Computed values

* Ba2ZrSnO6 in Fm-3m: HSE06@PBE calculated lowest direct band-gap energy E_dir 6.119 eV [observed: BaZr0.5Sn0.5O3 (alloy, Pm-3m): band gap = 4.2 eV (UV-vis diffuse reflectance at room temperature)]
* MoSeTe in No. 187, -2.4% equibiaxial strain in (0001): rev-vdW-DF2 out-of-plane strain ε⊥ for the (0001) orientation 1.217 %